Y2O3, (001) film, about 13 Å thick, with Lu for the outermost Y / PBEsol / calculated band gap 2.90 eV
(100) orthorhombic Ti3Ta surface (#44), d_slab = 7.0 Å / rev-vdW-DF2 / calculated band gap 0.00 eV; vs experimental value: bulk Ti3Ta (phase not stated): band gap 0 eV (a metal, no gap)
monoclinic CoI2O6 (#4), substitutional N impurity at the O site (N_O) (site 1 of 6), sublattice concentration 1/24 / PBE0 (remark: doubtful) / calculated widest gap near the Fermi level 3.118 eV; vs experimental value: undoped CoI2O6 (P21): band gap 3.7 eV (powder, optical absorption edge)
(100) tetragonal MgHg2Zn2Se5 surface (#119), d_slab = 4.2 Å / PBEsol / calculated smallest direct gap 1.668 eV